Simulation summary

We ran r2SCAN on Pb2IrO4 in P4/mmm (using the Ba2IrO4 cell parameters) and found that its maximum spin magnetic moment on a single atom is 1.683 μB. We ran LDA on RhSn2 in Fm-3m and found that its lowest zone-centre optic mode frequency (negative when imaginary) is 150.7 cm-1. When hexagonal cadmium telluride is calculated with WC, the theoretical E_gap is 0.69 eV. Experimentally, CdTe (wurtzite, P63mc) has a band gap of 1.53 eV (nanostructure, micro-photoluminescence). When tantalum pentoxide in Pmmn (ε = +1% along [100], all other strain components zero) is calculated with HSE06, the theoretical direct band gap is 4.079 eV. As measured, unstrained Ta2O5 (Amm2) has a band gap of 4.0 eV (powder, diffuse reflectance). We ran LDA on In2Ga2STe5 in Cm (+1.5% biaxial strain in the (100) plane) and found that its DOS within ~0.2 eV of EF is 0.099 states/eV per atom. We ran PET-OMAD-S (machine-learned potential) on ordered Ga0.75Al0.25P0.625Sb0.375 in R3m and found that its E_form is -0.23 eV/atom. When TiAlMo5 in Fmm2 is calculated with HSE06, the E_form is -0.06 eV/atom. We ran CAM-B3LYP on RbCdCl2Br in P4/mmm (remark: without LO-TO splitting) and found that its highest optical phonon frequency at Γ is 231 cm-1. We ran PBEsol on GeSi2 in Cmcm and found that its cell volume per atom is 16.8 A^3/atom. We ran HSE06 on Sc3Ga in P63/mmc and found that its theoretical E_gap is 0.00 eV. When ZrWCrC in P-6m2 is calculated with PBEsol, the a-axis length is 2.931 Å, the c lattice constant is 14.38 Å, the density is 10.53 g/cc and the ⟨dNN⟩ is 2.249 Å. When CaMg5Se6 in C2/m (+1.6% biaxial strain in (100), no Poisson relaxation) is calculated with GLLB-SC, the reciprocal of the direction-averaged inverse hole effective mass is 0.479 m₀.